Calculated properties

DFT-r2SCAN gives CsS (Immm) a total magnetic moment per atom of 0.0 μB/atom.

a Pourbaix diagram (r²SCAN, with tabulated energies of ions and oxides) predicts that Th3PaO8 (R-3m) (pH: 7) has an aqueous decomposition free energy ΔG_pbx at 1.23 V and pH 7 of 0.13 eV/atom, a proportion of atoms other than O and H forming aqueous or gaseous species at 1.23 V and pH 7 of 0.0 % and a volume ratio of oxygen-containing solid products to the parent phase at pH 7 and 1.23 V of 1.1.

DFT-PBE predicts that Cs4TlIBr4 (P-1) has a mass density of 3.95 g/cm3, an E_compound − E_competing phases of 19 meV per atom and an E_coh of 2.73 eV/atom.

DFT-r2SCAN predicts that LaNiGa intermetallic (P-62m) has an average volume per atom of 20 Å^3/atom. As measured, LaNiGa (P21/c) has a volume of 20.64 Å³/atom (diffraction).